First-principles data

Compound & Symmetry & Case & Theory & Theoretical electronic band gap [eV] & experiment \\
\hline
Zr3Pd4In2 & P-3m1, trigonal & - & HSE06 & 0.00 & - \\
MoCo5PtAl & Amm2 & - & PBEsol & 0.00 & - \\
LaBi2O4Cl & P4/mmm, tetragonal & - & HISS & 2.63 & LaBi2O4Cl (P21/c): band gap = 2.79 eV (powder, optical absorption edge) \\
Pb4CdS3Se2 & R3m, rhombohedral & +0.75% (11-20) biaxial strain & HSE06 & 0.96 & - \\